ordered WAsI0.5Br0.5 (space group Pm) | DFT (LDA) | density of states within about 0.4 eV of the Fermi level 0.499 states/eV per atom
ordered CdTe0.5S0.5 (space group P-4m2) | DFT-PBE (remark: doubtful: it includes the strain energy of another functional's geometry) | energy of mixing from CdTe and CdS in the F-43m structure 38.83 meV/atom
InAlO3 (space group R3c), neutral H interstitial, 40-atom cell | DFT-PBE | largest shift of a host atom 0.153 Å
ZrO2, (010) film, about 8 Å thick, with Sn for the outermost Zr | DFT-PBE | mean distance to the nearest neighbour 2.026 Å | height between the outermost atoms 6.986 Å | distance from a replaced site to the nearest atom of the rest of the film 1.932 Å
ZrBr3Cl (space group P1) | HSE06@PBE | computed band gap 4.1 eV
ordered Sr0.25Ca0.75Mg2 (space group P3m1), neutral Mg monovacancy (site 4 of 4), 36-atom supercell | DFT-PBEsol | density of states within about 0.4 eV of the Fermi level 0.706 states/eV per atom
strontium magnesium tungstate (space group I4/m), (100) face, t_film = 11.3 Å | DFT (r2SCAN) | computed smallest direct gap 2.329 eV; vs observed: bulk Sr2MgWO6 (I4/m): optical gap = 3.6 eV (at room temperature, from the onset of optical absorption)
MoNbS3Se (space group P3m1), Cl-on-S substitution (site 2 of 6), 16.7% Cl-doped | PBE+D3(BJ) | density of states within about 0.4 eV of the Fermi level 0.552 states/eV per atom
α-lithium metaaluminate, neutral H in an interstitial position, 28-atom supercell | PBE+D3(BJ) | net spin moment of the cell 1 μB | largest spin moment on one atom 0.446 μB
BaHgO2 (space group R-3m) | DFT-PBE | formation energy -1.6 eV per atom
As4Br3P3, neutral P monovacancy (site 2 of 3) in a sheet, 30-atom supercell | DFT (LDA) | net spin moment of the cell 0.958 μB | largest spin moment on one atom 0.237 μB
Ge6PbSnTe8 (space group Cm) | PET-OMat-S (machine-learned potential) | formation energy -0.2 eV per atom